DFT results

h-tungstic oxide in #191; PET-MAD-S 1.6 (machine-learned potential); C44: 61.41 GPa; Voigt-Reuss-Hill Poisson ratio ν$_{VRH}$: 0.230; longitudinal sound speed in the polycrystalline material: 7.032 km s⁻¹; shear sound speed (polycrystalline): 4.163 km s⁻¹; elastic Debye temperature θ$_D$: 557.9 K [experimental value: WO3 (phase not stated): Debye temperature 380 K (1 to 55 K, calorimetric, heat capacity)]
BaIr2Bi2 in I4/mmm; PBE; electronic density of states near the Fermi level (within about 0.2 eV): 0.579 states/eV per atom
monoclinic sodium hydroxide; PET-OMAD-S (machine-learned potential); atomic volume: 10.4 Å³/atom [experimental value: volume 10.98 Å³/atom (diffraction)]
InB$_2$N$_2$P in #156; PBEsol; density: 4.928 g cm⁻³; average distance from each atom to its closest neighbor: 1.794 angstrom; cell parameter a: 3.115 angstrom; length of lattice vector c: 7.835 angstrom; average of the 4 shortest interatomic distances from the In site: 2.091 angstrom
ordered Hf$_{0.5}$Zr$_{0.5}$O$_2$ in #115, +3% [110] uniaxial strain, lateral dimensions fixed; SCAN; effective mass of electrons: 0.86 m_e
trigonal Te in P3121, +2% biaxial strain in the (0001) plane; PBE+D4; E$_{strain}$: 3.097 meV/atom; ⟨σ$_∥$⟩ (tension positive): 0.741 GPa
PbNi$_4$V$_4$Si$_3$ in #215; PBE; density: 6.840 g cm⁻³; average distance from each atom to its closest neighbor: 2.379 angstrom; cell parameter a: 5.617 angstrom; average of the 10 shortest interatomic distances from the Pb site: 2.725 angstrom
cubic zinc(II) sulfide, uniaxially strained by -0.8% along [110]; PBE; static ε$_r$: 9.4 [experimental value: unstrained ZnS (sphalerite, F-43m): static permittivity 8.3 (mineral)]
CaTiO$_3$ (calcium titanium oxide) in #62; LDA; density: 4.203 g cm⁻³; average distance from each atom to its closest neighbor: 2.008 angstrom; cell parameter a: 5.398 angstrom; cell length b: 7.527 angstrom; length of lattice vector c: 5.288 angstrom; average of the 6 shortest interatomic distances from the Ti site: 1.939 angstrom [experimental value: density 4.044 g/cm³ (perovskite, at STP), a = 5.428, c = 5.366 Å (orthorhombic perovskite, powder, 200 K, Pnma setting, synchrotron X-ray PDF refinement, on the paper's own axes)]
BaSrHfSnO6 in P4/n; r2SCAN; E$_f$: -3.14 eV per atom
GaCuNiTi in #99; PW91; electronic density of states near the Fermi level (within about 0.2 eV): 0.516 states/eV per atom; Fermi-surface average of v$_F$: 3.613 10⁵ m/s
Ni3In2PBr in R3m; PBEsol; C33: 158.4 GPa; C44: 40.08 GPa; Voigt-Reuss-Hill Poisson ratio ν$_{VRH}$: 0.305; longitudinal sound speed in the polycrystalline material: 4.300 km s⁻¹; shear sound speed (polycrystalline): 2.277 km s⁻¹; elastic Debye temperature θ$_D$: 297.3 K
ordered In$_{0.5}$Ga$_{1.5}$O$_3$ in #146, -1.2% biaxial strain parallel to (0001); PBEsol; effective mass of electrons: 0.21 m_e
GaIn$_3$NAs$_3$ in #25; MACE-MPA-0 (machine-learned potential); arithmetic mean of the Voigt and Reuss shear moduli: 22.44 GPa; E$_{Hill}$: 60.28 GPa; Voigt-Reuss-Hill Poisson ratio ν$_{VRH}$: 0.343; H$_V$ (empirical estimate): 3.388 GPa; longitudinal sound speed in the polycrystalline material: 4.090 km s⁻¹; shear sound speed (polycrystalline): 1.998 km s⁻¹
ordered Ta$_{0.5}$Nb$_{0.5}$N in #10; PET-OMAD-S (machine-learned potential); E$_f$: -1.15 eV per atom
ordered Zr$_{0.25}$Hf$_{0.75}$O$_2$ in #10; r2SCAN; theoretical minimum direct energy gap: 4.335 eV